First-principles data

Within DFT (r2SCAN), AlBNiY (Cmcm, orthorhombic) is found to have a shear modulus of elasticity of 76 GPa and a modulus of elasticity in tension of 193 GPa.
HfRu<sub>2</sub>Si (Fm-3m, cubic) was studied in DFT (PBE), where its shear modulus of elasticity equals 105.2 GPa and its modulus of elasticity in tension equals 273 GPa.
Within r2SCAN+rVV10, InTe (Fm-3m, cubic) is found to have a shear modulus of elasticity of 16 GPa and a modulus of elasticity in tension of 42 GPa.
Within DFT (PBE), NaO<sub>3</sub>Os (Pnma, orthorhombic) is found to have a shear modulus of elasticity of 90 GPa and a modulus of elasticity in tension of 225 GPa.
Within DFT (PBE), PRe (P2<sub>1</sub>3, cubic) is found to have a shear modulus of elasticity of 60 GPa and a modulus of elasticity in tension of 162 GPa.
BeLiN (P2<sub>1</sub>3, cubic) was studied in DFT (r2SCAN), where its shear modulus of elasticity equals 92 GPa and its modulus of elasticity in tension equals 220 GPa.
Within DFT (r2SCAN), Ga<sub>3</sub>Ni (P-3m1, trigonal) is found to have a shear modulus of elasticity of 41 GPa and a modulus of elasticity in tension of 106 GPa.
Within DFT (r2SCAN), GeNaO<sub>5</sub>Sb (C2/c, monoclinic) is found to have a shear modulus of elasticity of 53 GPa and a modulus of elasticity in tension of 137 GPa.
As measured, Cu3Sn (Pmmn) has a shear modulus of 41.69 GPa (293 K, from Young's modulus and Poisson's ratio measured in compression) and a Young's modulus of 123.2 GPa (ultrasonic pulse-echo). Within DFT (r2SCAN), epsilon-Cu3Sn (Pmmn) is found to have a shear modulus of elasticity of 45 GPa and a modulus of elasticity in tension of 121 GPa.
Within r2SCAN+rVV10, K<sub>4</sub>O<sub>12</sub>SrU<sub>3</sub> (Im-3m, cubic) is found to have a shear modulus of elasticity of 49 GPa and a modulus of elasticity in tension of 129 GPa.
IrPtV<sub>6</sub> (Pm-3, cubic) was studied in DFT (r2SCAN), where its shear modulus of elasticity equals 120 GPa and its modulus of elasticity in tension equals 310 GPa.
Within DFT (r2SCAN), GaMnPd<sub>2</sub> (I4/mmm, tetragonal) is found to have a shear modulus of elasticity of 38 GPa and a modulus of elasticity in tension of 106 GPa.
CsCd4Sb3 (R-3m) was studied in r2SCAN+rVV10, where its shear modulus of elasticity equals 15 GPa and its modulus of elasticity in tension equals 40 GPa.
Within r2SCAN+rVV10, NaSe<sub>3</sub>Tl (Cmc2<sub>1</sub>, orthorhombic) is found to have a shear modulus of elasticity of 11 GPa and a modulus of elasticity in tension of 30 GPa.
Within DFT (r2SCAN), Rh2VSn (I4/mmm) is found to have a shear modulus of elasticity of 82.7 GPa and a modulus of elasticity in tension of 217 GPa.
Ru4Si3Te (R3) (no spin) was studied in DFT (r2SCAN), where its shear modulus of elasticity equals 23 GPa and its modulus of elasticity in tension equals 64 GPa.
Re3OsN (P-3m1) was studied in DFT (r2SCAN), where its shear modulus of elasticity equals 236 GPa and its modulus of elasticity in tension equals 595 GPa.
Within r2SCAN+U, Cl<sub>6</sub>NiZr (R-3, rhombohedral) is found to have a shear modulus of elasticity of 24.2 GPa and a modulus of elasticity in tension of 57.1 GPa.
Ce<sub>3</sub>O<sub>10</sub>Th<sub>2</sub> (R-3m, rhombohedral) was studied in DFT (r2SCAN), where its shear modulus of elasticity equals 83 GPa and its modulus of elasticity in tension equals 219 GPa.
Within r2SCAN+rVV10, Gd2MgSb4 (P-4m2) is found to have a shear modulus of elasticity of 36 GPa and a modulus of elasticity in tension of 89 GPa.
AlCsO<sub>6</sub>Ti<sub>2</sub> (C2/m, monoclinic) was studied in r2SCAN+rVV10, where its shear modulus of elasticity equals 39 GPa and its modulus of elasticity in tension equals 102 GPa.
Within r2SCAN+rVV10, Hg<sub>2</sub>Se<sub>4</sub>Sn (I-4, tetragonal) is found to have a shear modulus of elasticity of 16 GPa and a modulus of elasticity in tension of 41 GPa.
Within DFT (r2SCAN), CoCrPSi (P2<sub>1</sub>, monoclinic) is found to have a shear modulus of elasticity of 112 GPa and a modulus of elasticity in tension of 274 GPa.
Within DFT (r2SCAN), AgGdMg<sub>2</sub> (Fm-3m, cubic) is found to have a shear modulus of elasticity of 21 GPa and a modulus of elasticity in tension of 55 GPa.